DFT results

We ran HSE12s on Co5Rh2Ni (space group Cm) and found that its computed bandgap energy is 0.00 eV.
We ran HSE12 on Se8TiZr3 (space group P-3m1, No. 164) and found that its computed bandgap energy is 0.91 eV.
When Pb4Se3Sr2Te3 (space group C2/m, No. 12) is calculated with HSE12s, the computed bandgap energy is 1.51 eV.
We ran HSEsol on a (100) slab of BrCl5Rb2Ru (space group I4mm, No. 107) (film thickness 14.1 Å) (remark: doubtful) and found that its computed bandgap energy is 1.42 eV.
When AlMo5PtTi (space group Pmm2, No. 25) is calculated with DFT-PBEsol, the computed bandgap energy is 0.00 eV.
We ran DFT-HSE06 on La4Ti3O12 (space group R-3) and found that its computed bandgap energy is 4.63 eV. Measurements on it find a band gap of 3.9 eV (powder, diffuse reflectance).
When the (110) surface of Cs2Ga2As2O (space group C2/m) (7.6 Å film) is calculated with DFT-HSE06, the computed bandgap energy is 1.93 eV.
When the (110) surface of RbKMnF6 (space group F-43m) (8.8 Å film) is calculated with DFT-PBEsol, the computed bandgap energy is 2.24 eV.